Calculated properties

We ran N12 on a neutral Se vacancy (VSe) (site 3 of 5) in TaSn2SSe5 in Cm, no. 8 (27-atom supercell) and found that its density of states N(E) averaged over approximately EF ± 0.4 eV is 0.321 states/eV per atom.
We ran r²SCAN+SOC on Ga substituting for Al (12-fold site) in Y2PdCuAl4 in Amm2 (1 in 16) and found that its density of states N(E) averaged over approximately EF ± 0.4 eV is 0.304 states/eV per atom.
We ran CAM-B3LYP on Se substituting for S (SeS) (site 2 of 3) in Cd3Zn4S3Te4 in R3m, no. 160 (1 of 9 replaced) and found that its calculated largest gap near EF is 3.168 eV and its calculated gap between the highest occupied and lowest unoccupied levels is 3.168 eV.
We ran HSE06 on a neutral O interstitial (O_i) in TaPt7 in C2/m, no. 12 (Ta-rich limit, 32-atom supercell) (remark: doubtful: it includes the strain energy of another functional's geometry) and found that its energy of formation is 1.6 eV.
We ran PET-OMat-S (machine-learned potential) on a neutral N vacancy (VN) in NiC2N2S2 in C2/m, no. 12 (relative to the pure elements, supercell of 42 atoms) (remark: doubtful: it includes the strain energy of another functional's geometry) and found that its energy of formation is 1.8 eV.
When Al substituting for Cd in MgCdI4 in R-3m (1 in 4) is calculated with r²SCAN+D3(BJ), the a-axis length is 4.190 Å, the c-axis length is 41.56 Å, the average distance from the impurity site to the 6 nearest atoms is 2.955 Å and the lattice volume change on a per-atom basis is -0.640 %.
When L1₂-ordered Pd3Ag is calculated with r2SCAN, the a-axis length is 3.952 Å, the density is 11.49 g/cm3, the average distance from each atom to its closest neighbor is 2.794 Å and the minimum interatomic distance is 2.794 Å.
When Si substituting for Ga (SiGa) (site 2 of 2) in Ga3BP4 in P-4m2, no. 115 (1 of 12 replaced) is calculated with mTASK, the calculated largest gap near EF is 1.502 eV and the calculated gap between the highest occupied and lowest unoccupied levels is 0.000 eV.
When a neutral S vacancy (site 1 of 4) in In5S7 in C2/m (36-atom cell) is calculated with r2SCAN, the density of states N(E) averaged over approximately EF ± 0.4 eV is 0.154 states/eV per atom.
When the (100) surface of In10Sn4Bi in I4/m (11.2 Å film) is calculated with PET-MAD-S 1.6 (machine-learned potential), the specific surface energy is 0.4 J/m².
When a (001)-oriented film of ScAs (≈14 Å thick, Sc → Y substitution at the outermost Sc sites) is calculated with N12-SX, the calculated band-gap energy is 0.0 eV.
We ran PBEsol on a CeTiGe(100) slab in P4/nmm, no. 129 (8.0-Å-thick slab) and found that its magnetization M is 0.3 μB/atom.
We ran r2SCAN on Sc5AsSe4 in Immm and found that its calculated band-gap energy is 0.0 eV.
When a neutral P vacancy (VP) in RhAgP2O8 in C2/m, no. 12 (36-atom supercell) is calculated with r2SCAN, the density of states N(E) averaged over approximately EF ± 0.4 eV is 0.258 states/eV per atom, the DOS spin polarization near EF is 16.07 %, the net spin magnetisation per cell is 3.089 μB and the largest local magnetic moment (spin contribution) is 0.707 μB.
When P substituting for O in CuAl2O4 in Fd-3m (1 in 16) is calculated with PBEsol, the average distance from the impurity site to the 4 nearest atoms is 2.278 Å and the lattice volume change on a per-atom basis is 3.897 %.
We ran HSE06 on a SrMg3Cu(110) slab in P2_1/m, no. 11 (8.1-Å-thick slab) and found that its density of states N(E) averaged over approximately EF ± 0.2 eV is 0.515 states/eV per atom.
Experiment gives Cu2TiTe3 (C2/m) a volume of 22.98 Å³/atom (diffraction). When Cu2TiTe3 in P21/m is calculated with rVV10, the volume per atom is 25 A^3/atom.
We ran r2SCAN on Sb substituting for As (SbAs) (site 4 of 4) in GaAl4PAs4 in P1, no. 1 (1 of 12 replaced) and found that its substitutional energy is 1.0 eV.
We ran HISS on a (110)-oriented film of Mg2Sc2MnS6 (roughly 10 angstroms thick, using the ordered phase's crystallographic axes, outermost sulfur atoms replaced by oxygen) and found that its magnetization M is 0.5 μB/atom.
We ran PBEsol on a neutral Ni vacancy (VNi) (site 2 of 4) in ScNi8Au3 in R3m, no. 160 (relative to the pure elements, supercell of 36 atoms) and found that its energy of formation is 1.2 eV.
When a neutral Sr vacancy (VSr) in Sr3Rh2Cu in R-3c, no. 167 (24-atom supercell) is calculated with vdW-DF-cx, the density of states N(E) averaged over approximately EF ± 0.4 eV is 0.617 states/eV per atom.
When In substituting for Si (site 7 of 10) in SnGe3Si10 in R3m (1 in 30) is calculated with GFN1-xTB (tight binding), the density of states N(E) averaged over approximately EF ± 0.4 eV is 0.180 states/eV per atom.
We ran r²SCAN+D3(BJ)-ATM on a CuIn2Se3Cl(010) slab in Cm, no. 8 (6.1-Å-thick slab) and found that its calculated Eg^dir is 1.203 eV.
We ran HSE06 on an Au6CuAl2(001) slab in Fmmm, no. 69 (6.2-Å-thick slab) (remark: doubtful: it includes the strain energy of another functional's geometry) and found that its specific surface energy is 1.0 J/m².